Simulation summary

Compound; Symmetry; System; Functional; Result; experiment
sulfur; P3221; -; r2SCAN+rVV10; total magnetic moment per atom 0.0 Bohr magnetons per atom; -
tetragonal Mo5Si3; I4/mcm; -; r2SCAN meta-GGA; "G 131 GPa; Young's modulus 337 GPa"; shear modulus = 126 GPa (single crystal, average of single-crystal elastic constants), Young's modulus = 323 GPa
CsLiZnO2 (cesium lithium zinc oxide); C2/c; -; HSE06 hybrid DFT; computed band-gap energy 4.3 eV; -
Cu2ZnSiS4; Pc; -; HSE06 hybrid DFT; computed band-gap energy 3.0 eV; Cu2ZnSiS4 (orthorhombic, wurtzite-derived, Pmn21): band gap = 2.94 eV
As3SbTe6; P21/m; -; AMSET (on r2SCAN's bands); "electron mobility (μe) of the cell's absorber 153.7 cm²/(V s); hole mobility in the cell 74.4 cm²/(V s)"; -
Cu2NiO6Te; Ibca; -; r2SCAN+U; "G 64 GPa; Young's modulus 171 GPa"; -
AsCdP; I212121; (112) surface; r2SCAN meta-GGA; E_surf 0.6 J m⁻²; -
barium chloroiodide; Pnma; -; AFQMC on cohesion (with the RPA's size correction); "cohesive energy from auxiliary-field quantum Monte Carlo 4.023 eV atom⁻¹; relative correlation contribution to the cohesive energy 24 %"; -
Zn5Te4Se; P3m1; -; r2SCAN+rVV10; cell volume per atom 27 Å³/atom; -
Ca2CdAs2 (calcium cadmium arsenide); Cmc21; -; HSE06+D3; computed band-gap energy 1.5 eV; band gap = 1.0 eV (UV/vis absorption)
intermetallic V13Rh3; Amm2; -; r2SCAN meta-GGA; "G 82 GPa; Young's modulus 218 GPa"; -
A15 Nb3Pt; Pm-3n; (110) surface; r2SCAN meta-GGA; WF 4.0 eV; -
Lu2Co2Cl; P63/mmc; -; DFT (PBEsol); heat of formation -0.8 eV atom⁻¹; -
Gd2CdSe4 (gadolinium cadmium selenide); Fd-3m; (310) surface; r2SCAN+rVV10; E_surf 0.7 J m⁻²; -
H8Li3N4Na; I-4; -; HSE06 hybrid DFT; computed band-gap energy 4.2 eV; -
NaCuS2; P21/c; (001) surface; r2SCAN+rVV10; ionisation energy 3.0 eV; -
rocksalt strontium telluride; Fm-3m; -; the RPA on formation and cohesion (on r2SCAN's orbitals); "cohesive energy in the random-phase approximation 3.90 eV atom⁻¹; E_f (RPA) -2.02 eV atom⁻¹"; cohesive energy = 165 kcal/mol, or 3.58 eV per atom
NOTi2; P4/mmm; -; r2SCAN meta-GGA; total magnetic moment per atom 0.0 Bohr magnetons per atom; -
delafossite copper indium oxide; -; -; r2SCAN meta-GGA; cell volume per atom 14 Å³/atom; volume = 13.60 Å³/atom (diffraction)
Mn2ZnN (manganese zinc nitride); Cmcm; double counting: fixed, bands: r2scan, kelvin: 600; r2SCAN+DMFT at 600 K with no U on the anions and a fixed double counting; percentage of magnetic-ion-derived states at the poorer edge of the DMFT gap Eg, reported as 0 if Eg is zero or set by a wide band 0.00 %; -
As2Rb4S5; Cc; (110) surface; r2SCAN meta-GGA; E_surf 0.2 J m⁻²; -
ScHfSi2 (scandium hafnium silicide); P21/m; (010) surface; r2SCAN meta-GGA; E_surf 1.6 J m⁻²; -
FeCo4Al3; R-3m; -; r2SCAN meta-GGA; "largest atomic magnetic moment 2.95 μ_B; Js 0.70 T; absolute spin polarisation at the Fermi level 40 %; energy of the lowest non-ferromagnetic order relative to the ferromagnetic state 6 meV per magnetic atom"; -
SrCa3O4 (strontium calcium oxide); Pm-3m; -; r2SCANh; "computed minimum direct band gap 4.78 eV; density 3.85 g cm⁻³; formation energy with respect to competing phases 45 meV/atom"; -